First-principles data

| compound | symmetry | system | lab value | theory | remark | result |
|---|---|---|---|---|---|---|
| BaPd₂As₂ | P4/mmm, #123 | - | - | HSE06 | - | average volume per atom 22.4 Å3/atom |
| fluorite-type AuAl₂ | - | -1.2% biaxial strain in the (001) plane | unstrained AuAl2 (Fm-3m): volume = 18.00 Å³/atom (diffraction) | r²SCAN | - | average volume per atom 17.9 Å3/atom |
| Ti₂BiSb₃ | Fmm2, #42 | - | - | PBEsol | - | density of states N(E) averaged over approximately E_F ± 0.4 eV 0.472 states/eV per atom |
| Cd₇S₄Se₃ | R3m, #160 | - | - | B3LYP | - | calculated band gap 1.84 eV |
| Ag₃Al | Imm2, #44 | - | - | HSE06 | - | average volume per atom 17.0 Å3/atom |
| L12 Pt3Ni | Pm-3m | - | - | SCAN | doubtful | density of states N(E) averaged over approximately E_F ± 0.2 eV 1.284 states/eV per atom; mean magnitude of the group velocity on the Fermi surface 3.368 10⁵ m/s; spin polarization near the Fermi level -49.58 % |
| Ba₂AlTaO₆ | Fm3̄m, #225 | - | - | LC-ωPBE | - | calculated band gap 10.71 eV |
| ordered HfSn₀.₅Si₀.₅O₄ | Cmm2, #35 | on the lattice of Hf2SnTiO8 | - | r²SCAN | - | mean distance to the closest neighbouring atom 1.953 Å; average distance from the Si site to its 6 nearest neighbors 1.866 Å |
| CdMg4S4Se | I-4m2 | -4.5% biaxial strain in the (110) plane | - | optB86b-vdW | - | average volume per atom 23.1 Å3/atom |
| ordered Ga₀.₇₅Al₀.₂₅N | P4̄3m, #215 | +1.6% uniaxial strain along [001], other dimensions held | - | PBEsol | - | strain energy 2.050 meV per atom; uniaxial tensile stress (negative in compression) 4.347 GPa |
| ordered Ga₀.₂Al₀.₈Sb | I4̄m2, #119 | - | - | MACE-MPA-0 (machine-learned potential) | - | Hill shear modulus 25.35 GPa; isotropic Young's modulus in the Voigt–Reuss–Hill (VRH) scheme 65.56 GPa; elastic stiffness constant C11 92.40 GPa; elastic stiffness constant C12 24.80 GPa; elastic stiffness constant C13 41.56 GPa; elastic stiffness constant C33 74.81 GPa |
| SrBi₂O₆ | P3̄1m, #162 | +4.5% biaxial strain in the (10-10) plane, other dimensions held | - | DD-RSH-CAM+SOC | - | calculated minimum direct energy gap 3.936 eV |
| open-framework Si (Si24) | - | - | - | BEEF-vdW | - | lowest zone-centre optic mode frequency (negative when imaginary) 54.80 cm-1 |
| CdO | R3m | - | CdO (Fm-3m): optical gap = 2.5 eV (direct) | HSE06 | - | calculated band gap 1.06 eV |
| ordered Mg₀.₅Cd₀.₂₅Hg₀.₂₅Se | Pm, #6 | +1.5% biaxial strain in the (100) plane | - | r²SCAN | doubtful | average high-frequency dielectric constant 5.572; direction-averaged n(0) 2.361 |
| MgGa₂SiN₄ | I4̄2m, #121 | +3% biaxial strain in the (001) plane | - | PBEsol | - | strain energy 12.14 meV per atom; mean in-plane normal stress in the tension-positive convention 5.791 GPa |